First-principles data

Calculations on tetragonal SnSrO3 in I4/mcm, no. 140 (-1.5% (100) biaxial strain) with r²SCAN yield a calculated band gap of 2.70 eV. When SnSrO3 (Pnma) is measured, the optical gap is 3.88 eV (298 K, direct allowed, undoped sample, UV-visible absorption).
Calculations on monoclinic TaBiBa2O6 with HSE06+D3(BJ)-ATM yield a calculated band gap of 3.48 eV. Experiment gives TaBiBa2O6 (R-3) a band gap of 3.2 eV (film, 40 nm, optical absorption).
Calculations on orthorhombic TlCsP2S6 in Imm2, no. 44 (-2.4% (100) biaxial strain) with PBE yield a calculated band gap of 1.67 eV.
Calculations on CdSnS2 in R3m with GW (G0W0@PBE) yield a calculated band gap of 1.15 eV.
Calculations on monoclinic NbLiO3 in C2/m, no. 12 with HSE06@PBE yield a calculated band gap of 5.63 eV. In the lab, NbLiO3 (R3c) shows a band gap of 3.97 eV (optical absorption edge).
With WC, we obtain for orthorhombic NiCoGeSi in Pmm2, no. 25 (-2.4% (010) biaxial strain) a calculated band gap of 0.00 eV.
With HSE06@PBE, we obtain for HfO2 in P42/nmc (-3.6% biaxial strain in the (001) plane, other dimensions held) a calculated band gap of 6.18 eV. When unstrained HfO2 (phase not stated) is measured, the band gap is 5.5 eV (approximate).
With PBE, we obtain for an ultrathin sheet of Zn2NBr a calculated band gap of 0.61 eV.
With HSE06@PBE, we obtain for Cs2LiInCl6 in P4/mmm (-1.6% biaxial strain in the (001) plane) a calculated band gap of 2.20 eV.
Calculations on an ultrathin sheet of CuF2 (+2.4% in-plane biaxial strain) with HSEsol yield a calculated band gap of 4.58 eV.
With HSE03, we obtain for 2H-NiAgO2 in P63/mmc, no. 194 a calculated band gap of 0.00 eV.
With GW (G0W0@PBE), we obtain for orthorhombic Mg3PAs in Pmm2, no. 25 ((010) biaxial strain, ε_∥ = +3%, ε_⊥ = 0) a calculated band gap of 1.80 eV.